Calculated properties

crystal  symmetry  system  observed  functional  result
Ca2OsO6  P-3, no. 147  -  -  r2SCAN+D3(BJ)  static relative permittivity 29.6
V4Ni  C2/m, no. 12  -1.5% biaxial strain in the (001) plane  -  GGA-PBEsol  volume per atom 12.2 Å3/atom
BaSn3Pd  I4mm, no. 107  -  -  SCAN+rVV10  average DOS within approximately ±0.2 eV of the Fermi level 0.329 states/eV per atom
HgZn5Se2Te4  P3m1, no. 156  -  -  r²SCAN  volume per atom 27.7 Å3/atom
Cd2ZnSe3  P3m1, no. 156  on the lattice of Cd2ZnS3  unstrained Cd2ZnSe3 (alloy, P63mc): band gap = 1.99 eV (295 K, photoluminescence)  mTASK  calculated lowest direct bandgap 2.503 eV
ordered Cd0.25Mg0.75O  P-4m2, no. 115  -  -  MACE-MPA-0 (machine-learned potential)  volume per atom 13.3 Å3/atom
Ca2ZnH3O3F3  Cm, no. 8  -  -  GGA-PBEsol  mean electronic dielectric constant ε_∞ 2.458; directionally averaged long-wavelength refractive index 1.568
MgPbSn2Te4  P2/m, no. 10  -  -  r2SCAN0+SOC  volume per atom 31.3 Å3/atom